Task: estimate the GGA-PBE result for MnP-type CoAs (biaxial ε_∥ = +3%, (001) plane).
Answer: volume 13.9 Å³ per atom
Experimentally, unstrained CoAs (Pnma) has a volume of 13.52 Å³/atom (diffraction).